Calculated properties

## HgTl2Cl2 in I4/mmm
DFT-LDA results
remark: doubtful: it includes the strain energy of another functional's geometry
enthalpy of formation: -0.6 eV/atom

## BaSr3S4 in Cmmm
optB88-vdW results
enthalpy of formation: -2.4 eV/atom

## orthorhombic Zr2SnGeO8 in Cmmm
GGA-PBEsol results
enthalpy of formation: -2.6 eV/atom

## triclinic ZnTlAlSeTe3 in P1
HSE results
enthalpy of formation: -0.5 eV/atom

## monoclinic TaCr2S6 in C2/m
r2SCAN+rVV10 results
enthalpy of formation: -1.0 eV/atom

## LiHf2N3 in P-3m1
DFT-LDA results
remark: doubtful: it includes the strain energy of another functional's geometry
enthalpy of formation: -2.1 eV/atom

## Hf2SSeTe2 in P3m1
DFT-LDA results
enthalpy of formation: -1.2 eV/atom

## monoclinic BaSrPtI in P21/m
r²SCAN results
enthalpy of formation: -1.3 eV/atom

## monoclinic In4N3Sb in Pm
GGA-PBEsol results
enthalpy of formation: 0.2 eV/atom

## AgGaGeSe4 in I-4
PET-OMat-S (machine-learned potential) results
enthalpy of formation: -0.4 eV/atom

## orthorhombic Ga2Al3P5 in Imm2
DFT-LDA results
enthalpy of formation: -0.5 eV/atom

## KAl2F7 in Cmmm
r²SCAN results
enthalpy of formation: -3.6 eV/atom

## monoclinic Sr3CaHg8 in Cm
HSE results
enthalpy of formation: -0.5 eV/atom

## hexagonal CaPdTe in P-6m2
r²SCAN results
enthalpy of formation: -1.2 eV/atom

## Mg2HgO3 in R-3m
SevenNet-0 (machine-learned potential) results
enthalpy of formation: -1.9 eV/atom

## monoclinic CsAgAu2Se2 in C2/m
GGA-PBEsol results
enthalpy of formation: -0.4 eV/atom

## rhombohedral SbAlF6 in R-3
GGA-PBEsol results
enthalpy of formation: -2.9 eV/atom

## TaWTi2C4 in P3m1
r²SCAN results
enthalpy of formation: -0.3 eV/atom

## tetragonal silicon disulfide in I4/mcm
r²SCAN results
enthalpy of formation: 0.3 eV/atom
measured: SiS2 (Ibam): formation enthalpy = -250 kJ/mol, or -0.88 eV/atom (298 K, thermochemical tables)

## tetragonal TaRhPt2 in P4/mmm
SevenNet-l3i5 (machine-learned potential) results
enthalpy of formation: -0.7 eV/atom

## rhombohedral RbVCl6 in R-3
BEEF-vdW results
enthalpy of formation: -1.4 eV/atom

## tetragonal HfNb2VC4 in I4/mmm
PET-MAD-S 1.6 (machine-learned potential) results
enthalpy of formation: -0.7 eV/atom

## tetragonal Pt5InAl4 in P4/mmm
MACE-MPA-0 (machine-learned potential) results
enthalpy of formation: -0.8 eV/atom

## tetragonal Co4Cu5 in I4/mmm
MACE-MPA-0 (machine-learned potential) results
enthalpy of formation: 0.1 eV/atom